Simulation summary

LaCu2Ge2 [I4/mmm] by PBE → D(E) averaged from about 0.4 eV below to about 0.4 eV above EF 0.281 states/eV per atom
Pt19AuHg4P4 [I4/mmm] by r²SCAN → unit-cell parameter a 7.893 Å, lattice constant c 14.37 Å
Ti4Si3Ge [No. 10], neutral Si-site vacancy (site 2 of 3), 32-atom cell, μi = μi(pure element) by LDA (remark: doubtful: it includes the strain energy of another functional's geometry) → ΔEf 2.1 eV
Pb6SeTe5 [No. 164], substitutional Bi on the Pb site (site 3 of 3), 1/18 substitution by r²SCAN → unit-cell parameter a 4.565 Å, lattice constant c 22.59 Å, ⟨d⟩ from the doped site to its 6 NNs 3.105 Å, ΔV_atom/V_atom -0.066 %
Cd4Ag5Mg [No. 123], substitutional Pd on the Ag site (site 2 of 3), dopant: Pd, 10% by PBEsol → unit-cell parameter a 3.307 Å, lattice constant c 16.34 Å, ⟨d⟩ from the doped site to its 14 NNs 3.023 Å, ΔV_atom/V_atom -0.956 %
Mg7Li [No. 187] by r2SCAN+D3(BJ) → D(E) averaged from about 0.4 eV below to about 0.4 eV above EF 0.330 states/eV per atom
chalcopyrite SnZnSb2(110) slab, 8.8 Å slab by LDA → theoretical band gap Eg 0.0 eV; vs measured: bulk SnZnSb2 (I-42d): band gap 0.4 eV
Y3LaO4I4 [No. 107] by PBE+D3(BJ) → average electron effective mass 1.53 m₀
FePtSi4 [R-3m], (11-20) surface, 3.8 Å film by LDA (remark: doubtful) → D(E) averaged from about 0.2 eV below to about 0.2 eV above EF 0.553 states/eV per atom
VHfO4 [No. 14] by PET-OMat-S (machine-learned potential) → Voigt–Reuss–Hill shear modulus 100.3 GPa, VRH-averaged elastic modulus E 259.8 GPa, polycrystalline Poisson's ratio ν (Hill average) 0.295, speed of sound (longitudinal, polycrystalline) 6.989 km/s, isotropic aggregate VS 3.768 km/s, θD from elastic constants 554.9 K
MnP-type CoAs(010) slab, 7.0 Å slab by PBE → net magnetic moment μ 0.1 μB per atom
NiCoGeSi [No. 26] by PBE (remark: doubtful: it includes the strain energy of another functional's geometry) → E_f -0.3 eV atom⁻¹